DFT (r2SCAN) run on Co2Ni2Pd3 (space group R3m) finished: density of states within about 0.2 eV of the Fermi energy = 1.056 states/eV per atom, spin polarization near the Fermi level = -73.69 %, largest on-site spin moment = 2.150 μB
PET-OMat-S (machine-learned potential) run on Co2IrPdSi4 (space group Pmmm) finished: formation enthalpy = -0.26 eV/atom
r2SCAN+rVV10 run on C10HgMn2O10 (space group P-1), 3 GPa finished: unit-cell edge length a = 5.795 Å, lattice parameter b = 5.856 Å, length of lattice vector c = 8.885 Å, density = 3.299 g cm⁻³, mean NN distance = 1.264 Å, distance from oxygen to the closest atom in its first coordination shell = 1.143 Å [observed: C10HgMn2O10 (P-1): a = 6.325 Å (single crystal, single-crystal X-ray diffraction, on the paper's own axes)]
TASK run on LuSe5 (space group Cmcm), 4.5 GPa finished: density of states within about 0.4 eV of the Fermi energy = 0.375 states/eV per atom
r2SCAN-L run on 4H(a)-Se2Ta, shear strain of +1.8% between the [1-100] and [0001] directions finished: density of states within about 0.4 eV of the Fermi energy = 0.662 states/eV per atom
SG4 run on Hf2InOs (space group P4/mmm) finished: G_Hill = 58.12 GPa, Young's modulus (Voigt–Reuss–Hill average) = 152.8 GPa, elastic stiffness coefficient c11 = 279.3 GPa, elastic stiffness coefficient c12 = 82.55 GPa, elastic stiffness coefficient c13 = 100.1 GPa, elastic stiffness coefficient c33 = 153.0 GPa
DFT-LDA run on Ni7Au2 (space group P-31m) finished: density of states within about 0.2 eV of the Fermi energy = 1.766 states/eV per atom, spin polarization near the Fermi level = -78.69 %, largest on-site spin moment = 0.586 μB
DFT (r2SCAN) run on AsBiMg2O6 (space group R3) finished: hole conductivity effective mass (directional harmonic mean) = 2.470 m₀, G_Hill = 70.21 GPa, Young's modulus (Voigt–Reuss–Hill average) = 181.6 GPa, elastic stiffness coefficient c11 = 271.4 GPa, elastic stiffness coefficient c12 = 111.4 GPa
rev-vdW-DF2+SOC run on Fe2CoAlC (space group P4/mmm) finished: density of states within about 0.2 eV of the Fermi energy = 0.964 states/eV per atom, largest on-site spin moment = 0.751 μB, maximum absolute local orbital moment = 0.010 μB
DFT (r2SCAN) run on Co3PtNi2 (space group P3m1) finished: mean atomic volume = 11.7 A^3/atom
SCAN run on CrB-type BTa finished: density of states within about 0.2 eV of the Fermi energy = 0.202 states/eV per atom, average electron speed at the Fermi level = 6.701 10⁵ m/s
TASK run on MgPbSe2 (space group Amm2) finished: hole conductivity effective mass (directional harmonic mean) = 0.183 m₀
r2SCAN+rVV10 run on FeHf2Si (space group Pmmn) finished: theoretical E_gap = 0.00 eV
DFT-LDA run on Cl6CsMnSc (space group P312) finished: net magnetic moment μ = 0.56 μB/atom
MACE-MPA-0 (machine-learned potential) run on GaO2SbSe (space group P4mm), under biaxial strain of +1.5% in the (001) plane finished: strain energy per atom = 4.439 meV atom⁻¹, mean in-plane stress (negative in compression) = 2.750 GPa
hybrid DFT (HSE06) run on Cd5ZnS2Te4 (space group Cm), +3% biaxial strain in the (001) plane finished: theoretical minimum direct band gap = 1.213 eV, mean in-plane stress (negative in compression) = 2.329 GPa